First-principles data

r2SCAN+rVV10 gives rhombohedral CuTb8Ag8Rb15Cl48 in R3m, No. 160 a decomposition energy ΔE_d (compound minus competing phases) of 51 meV per atom.

r2SCAN, by a search for non-collinear orders gives Mn8CoNiPt6 in Fmm2 a net magnetic moment (non-collinear calculation) of 0.00 μB per formula unit.

r2SCAN+rVV10 predicts that monoclinic RbF·H2O in Cm, No. 8 has a magnetic moment per atom of 0.00 Bohr magnetons per atom.

r2SCAN predicts that cubic Nb21Y6C26 in Fm-3m, No. 225 has a magnetic moment per atom of 0.00 Bohr magnetons per atom.

r2SCAN predicts that β-AlGaO3 has a theoretical density of 4.80 g/cm3, a decomposition energy ΔE_d (compound minus competing phases) of 26 meV per atom and an E_coh per atom of 5.66 eV/atom.

r2SCAN predicts that the rhombohedral Ca2Sr3Ba3Na2B6N12(01-12) surface in R-3m, No. 166 has an E_vac − E_VBM of 2.81 eV.

r2SCAN+U gives the trigonal V3Sr3Ba2O13(0001) surface in P-3, No. 147 an adsorption energy of atomic hydrogen on a surface anion of 0.59 eV.

r2SCAN predicts that orthorhombic CuLuSrS3 in Cmcm, No. 63 has a theoretical energy gap of 1.55 eV.

r2SCAN predicts that orthorhombic Mn4W2Si5 in Ibam, No. 72 has a maximum atomic magnetic moment μ_max of 2.46 Bohr magnetons, a spontaneous magnetization of 0.00 T, a magnitude of the spin polarisation P at the Fermi energy of 0.00 % and a lowest energy among non-FM spin configurations, referenced to FM of -21 meV per magnetic atom.

a Pourbaix diagram (r2SCAN, with tabulated energies of ions and oxides) predicts that zircon-type TaBO4 (pH: 7) has a Pourbaix decomposition energy at pH 7 and 1.23 V of 0.02 eV/atom, a fraction of non-O, non-H atoms dissolved or released as gas at pH 7 and 1.23 V of 50 % and a volume ratio of oxygen-containing solid products to the parent phase at pH 7 and 1.23 V of 0.8.

r2SCAN gives the orthorhombic TiGe2O6(310) surface in Pnnm, No. 58 an E_vac − E_VBM of 8.07 eV.

r2SCAN predicts that orthorhombic YCsSiS4 in P2_12_12_1, No. 19 has a shear modulus G of 14 GPa and a Young's modulus (Y) of 35 GPa.

RPBE predicts that the tetragonal AgRhMn2(001) surface in P4/mmm, No. 123 (slab: large) has a DFT (RPBE) adsorption energy for H* of -0.24 eV, a DFT (RPBE) adsorption energy for N* of -0.86 eV and a difference in energy of adsorption (H minus N) at the GGA-RPBE level of 0.62 eV.

r2SCAN predicts that monoclinic GaGd4Te3 in P2/c, No. 13 has an average volume per atom of 29.7 A^3/atom.

r2SCAN predicts that CaSn2P2 in R-3m has a magnetic moment per atom of 0.00 Bohr magnetons per atom.

r2SCAN+rVV10 predicts that the Bi2Te3-type In2Te3(0001) surface has a surface energy per unit area of 0.18 J/m2.

r2SCAN+rVV10 predicts that the cubic In12Pd8IrRhLi10(331) surface in F-43m, No. 216 has a surface energy per unit area of 1.10 J/m2.

r2SCAN gives the monoclinic Sn4RhSm4(10-1) surface in C2/m, No. 12 a WF of 2.86 eV.

r2SCAN gives monoclinic BeCsSi3P5 in C2/c, No. 15 a formation energy per atom of -0.45 eV/atom.

HSE06 gives tetragonal RuCa2O6 in P4_2/mnm, No. 136 a theoretical direct band gap of 1.30 eV.

r2SCAN predicts that the (0001) surface of Tb4Zr2N5 in P-3m1 has a WF of 4.02 eV.

r2SCAN+U gives orthorhombic Ni2Mg5O8 in Immm, No. 71 a shear modulus G of 113 GPa and a Young's modulus (Y) of 275 GPa.

r2SCAN predicts that cubic AlGa3Ni4 in Im-3m, No. 229 has a shear modulus G of 58 GPa and a Young's modulus (Y) of 156 GPa.

r2SCAN gives rhombohedral ZrScC in R-3m, No. 166 a magnetic moment per atom of 0.00 Bohr magnetons per atom.

r2SCAN predicts that Lu4Ni3Si3I in P-6m2 has an elongation of the crystal's equilibrium form of 1, a flatness of the Wulff polyhedron of 4.34, a percentage of total facet area from the dominant form in the equilibrium morphology of 68 %, an average surface energy of the equilibrium crystal shape of 0.66 J/m2, a ΔE_f (5 nm particle) of -0.742 eV/atom and an equilibrium crystal shape (ECS) sphericity Ψ of 0.66.

r2SCAN gives tetragonal Cu6Hf16Y2La2Ca8BaTe13 in P4/mmm, No. 123 a theoretical density of 7.62 g/cm3, an E_coh per atom of 4.97 eV/atom and a DOS at E_F of 0.348 per eV per atom.

PBEsol predicts that tetragonal Co2MgCaNaGe2 in P4/nmm, No. 129 has a shear modulus G of 25 GPa and a Young's modulus (Y) of 59 GPa.

r2SCAN predicts that Pd3AgAu5 in P31m has a theoretical energy gap of 0.00 eV.

r2SCAN+rVV10 predicts that the thiogallate-type Al2CdS4(100) surface has a surface energy per unit area of 0.80 J/m2.

r2SCAN, against HSE06's band edges predicts that F replacing O in triclinic Al2Si2O7 in P-1, No. 2 has a donor transition level below the conduction band minimum of 1.61 eV, an acceptor level above the VBM of 5.41 eV and a depth of the deepest F level of 1.61 eV.

RPBE gives the hexagonal Al12Y(0001) surface in P6_3/m, No. 176 a DFT (RPBE) adsorption energy for N* of -1.12 eV.

HSE06 gives orthorhombic TiLaO3 in Pnma, No. 62 a theoretical energy gap of 1.71 eV. In the lab, it shows a band gap of 0.1 eV (300 K, optical conductivity).